C6HOF5 (P21/c): theory against experiment

Volume
- calculated, r²SCAN+rVV10: 10.76 Å³/atom
- lab: 12.02 Å³/atom (269 K, diffraction)